With HSE06, we obtain for the (101) surface of NaPrTiO4 (space group P4/nmm) (ending in O (out of TiO) over Ti (out of TiO) and 2 O, from the bulk band edges) (remark: 4f levels left out) an ionization potential of 6.15 eV.
With HSE06, we obtain for the (001) face of triclinic Gd3 La5 O12 (space group P1) (La3GdO6 termination above LaO2 and O, from the bulk band edges) an ionization potential of 5.13 eV.
Calculations on the (100) face of tetragonal ordered InAs0.5P0.5 (space group P-4m2) (InAs termination above InP, from the bulk band edges) with r²SCAN+rVV10 yield an ionization potential of 5.20 eV.
With r²SCAN+rVV10, we obtain for the (110) face of cristobalite-like germanium diselenide (space group I-42d) (a half-occupied layer of GeSe2 termination above GeSe2, from the bulk band edges) an ionization potential of 6.11 eV.
Calculations on the (01-12) face of rhombohedral Co1 F6 Zn1 (space group R-3) (F termination above 2 F, from the bulk band edges) with HSE06 yield an ionization potential of 11.32 eV.
Calculations on the (10-10) face of trigonal barium borophosphate (space group P3121) (a half-occupied layer of O termination above a half-occupied layer of O and BaP, from the bulk band edges) with HSE06 yield an ionization potential of 8.02 eV.
With HSE06, we obtain for the (101) surface of Ag2AlBO4 (space group I-4) (ending in Ag over O, from the bulk band edges) an ionization potential of 5.88 eV.
Calculations on the (0001) face of hexagonal molybdenum disulphide (space group P63/mmc) (S termination above Mo, from the bulk band edges) with HSE06 yield an ionization potential of 5.96 eV. Measurements on MoS2 (2H monolayer, P63/mmc) find an ionisation energy of 6.02 eV (monolayer, UPS).
Calculations on the (010) surface of Na2CdCl4 (space group Pbam) (ending in Na over Cl, from the bulk band edges) with HSE06 yield an ionization potential of 8.12 eV.
Calculations on the (11-1) face of monoclinic Cu1 Ga1 S1 Se1 (space group Cc) (S termination above Ga, from the bulk band edges) with HSE06 yield an ionization potential of 5.89 eV.
Calculations on the (21-30) face of 8H-zinc sulphide (a half-occupied layer of Zn2S2 termination above Zn3S3, from the bulk band edges) with r²SCAN yield an ionization potential of 6.43 eV. As measured, ZnS (phase not stated) has an ionisation energy of 7.6 eV.
With HSE06, we obtain for the (100) surface of Ca2V2O7 (space group P-1) (ending in O over O and O, from the bulk band edges) an ionization potential of 8.16 eV.